DFT results

Q: What does SevenNet-0+D3(BJ) (machine-learned potential) give for GaAlAs₂ in P3m1?
A: The lowest optical phonon frequency at Γ (imaginary shown as negative) is 73.17 cm-1.

When ZnO (wurtzite, P63mc) is measured, the shear modulus is 45.55 GPa (single crystal, 293 K, Hill average from single-crystal constants, ultrasonic pulse) and the Young's modulus is 124 GPa.
Task: estimate the DFT (PBE) result for B3 ZnO.
Answer: Voigt–Reuss–Hill shear modulus 39.44 GPa, E_Hill 107.3 GPa, C11 153.8 GPa, C12 114.3 GPa and C44 62.46 GPa

Measurements on KTaO3 (Pm-3m) find a volume of 12.69 Å³/atom (298 K, diffraction).
Q: What does DFT (PBEsol) give for cubic KTaO₃ (started as R3c)?
A: The atomic volume is 12.7 Å^3/atom.

Q: What does DFT (PBEsol) give for Al₃SbAs₂ in I4̄m2?
A: The C13 is 48.96 GPa, the C33 is 95.90 GPa, the C44 is 44.82 GPa, the VRH Poisson's ratio is 0.271, the calculated Vickers hardness (empirical relation) is 5.315 GPa and the vL (polycrystal) is 5.341 km/s.